First-principles data

OFR2 run on IrPb (Cmcm) finished: volume = 21 Å³/atom; vs measured: IrPb (P63/mmc): volume = 19.21 Å³/atom (diffraction)
SevenNet-0 (machine-learned potential) run on trigonal O1 Zr2 (P-31m) finished: volume = 17 Å³/atom
SOGGA11 run on V2CSn MAX phase (P6_3/mmc) finished: volume = 14 Å³/atom
TPSS run on cubic Nb1 Ta2 W1 (F-43m) finished: volume = 17 Å³/atom
GGA-PBEsol run on trigonal Al3 As2 In3 P4 (P3m1) finished: volume = 24 Å³/atom
GGA-PBEsol run on LiAlI4 (I-4), -1% biaxial strain in the (100) plane finished: volume = 39 Å³/atom
DFT-LDA run on monoclinic Mg2 Pb1 Se3 (C2/m) finished: volume = 22 Å³/atom
GGA-PBEsol run on hexagonal K3 Sb1 (P6_3/mmc) finished: volume = 42 Å³/atom; vs measured: volume = 42.02 Å³/atom (diffraction)
r²SCAN+D4 run on monoclinic Be2 Mg1 S2 Se1 (Cc), -2.4% axial strain in the [001] direction finished: volume = 17 Å³/atom
SOGGA11 run on tetragonal Au1 Mg1 Zn2 (I-4m2) finished: volume = 17 Å³/atom
r²SCAN+SOC run on TiAl3-type Pd3In, -1% (110) biaxial strain finished: volume = 16 Å³/atom
HSEsol run on tetragonal Cd1 In2 N4 Sn1 (I-42m) finished: volume = 15 Å³/atom